Computed values

At the r²SCAN level, Fe₃Al₂ in I4₁/amd, no. 141 shows a net moment of 0.00 μB/atom. At the r2SCAN+rVV10 level, YInW₂N₆ in Pmc2₁, no. 26 shows an energy of formation of -0.77 eV/atom. According to r²SCAN, Sn4Si in P-1 has an energy of formation of 0.06 eV/atom. According to r2SCANh, zinc-blende BP in F-43m has an energy of formation of -0.50 eV/atom. In experiments on it, the formation enthalpy is -115 kJ/mol (give or take 0.024, from β-rhombohedral boron and white phosphorus, at 298 K, by fluorine combustion calorimetry). At the G0W0 with spin-orbit coupling level, Ga3SbSe3 in R3m shows a calculated band gap of 0.96 eV. At the r2SCAN+U+rVV10 level, ZrSnGeO6 in P42nm shows a density of 6.17 g/cm³. According to AFQMC on cohesion (with the RPA's size correction), Mg₃WN₄ in Pmn2₁, no. 31 has a cohesive energy by AFQMC of 5.14 eV per atom and a share of the cohesive energy that comes from correlation of 47 %. According to r²SCAN, Ba₃YInSb₄ in Pna2₁, no. 33 has a density of 5.20 g/cm³, an energy above competing phases of 70 meV/atom and a cohesive energy of 3.65 eV/atom. According to r²SCAN, BaAlRhO₄ in Pc, no. 7 has a calculated band gap of 0.55 eV. According to HSE, ordered ZnSe₀.₈₇₅S₀.₁₂₅ in F-43m, no. 216 (carriers: both) has a least vertical distance from the holes' band to the next, near its edge, in HSE06 of 0.00 eV. At the r²SCAN level, Co₉Se₈ in Fm-3m, no. 225 shows a density of 6.82 g/cm³, an energy above competing phases of 88 meV/atom, a cohesive energy of 3.89 eV/atom and a states at Fermi level of 0.53 per eV per atom. At the r²SCAN level, MnAlGe₂ in Cmcm, no. 63 shows an energy of formation of 0.06 eV/atom. According to r2SCAN+rVV10, zinc-blende gallium bismuthide in F-43m, no. 216 (spin-restricted) has a density of 7.34 g/cm³, a cohesive energy of 2.78 eV/atom and a states at Fermi level of 0.051 per eV per atom. According to r2SCAN+rVV10, MgSb2SiTe6 in R-3 has an energy of formation of -0.27 eV/atom. At the r2SCAN+rVV10 level, the (320) surface of cadmium tin arsenide (CdSnAs₂) in Pna2₁, no. 33 shows a surface energy of 0.65 J/m2. At the r²SCAN level, ZrV2H in C2 shows a largest atomic moment of 0.76 μB, a magnetisation of 0.00 T and a size of the spin polarisation at Fermi level of 0.00 %. According to r²SCAN, Mg₂Cr₅C₃ in P2₁/m, no. 11 has an energy of formation of 0.06 eV/atom. At the r²SCAN level, MnTa5N3 in Cm shows a volume of 13.1 Å³/atom. At the r2SCAN+U level, Rb7Cu6O13 in Cmcm shows a shear modulus of 13 GPa and a Young's modulus of 32 GPa. According to r2SCAN+U, InVO₃ in P6₃mc, no. 186 (remark: the magnetic order is undecided) has a largest atomic moment of 1.51 μB, a magnetisation of 0.39 T and a lead of parallel spins over the best other order of -1 meV per magnetic atom. At the r²SCAN level, Cu₂TiO₄ in P2/m, no. 10 shows an energy of formation of -1.78 eV/atom. According to r²SCAN, Mg2SiO4 in Cmc21 has a shear modulus of 103 GPa and a Young's modulus of 261 GPa. In experiments on Mg2SiO4 (orthorhombic, Pnma), the Young's modulus is 201 GPa (polycrystal, 293 K). In experiments on Mg2SiO4 (β), the shear modulus is 114 GPa (298 K, Voigt-Reuss-Hill average). According to r2SCAN+rVV10, Sr2AgCdSnBi in P3m1 has a bulk modulus of 43 GPa. According to HSE, Mn₂Si₃O₈ in P-4, no. 81 has a calculated least direct gap of 2.89 eV.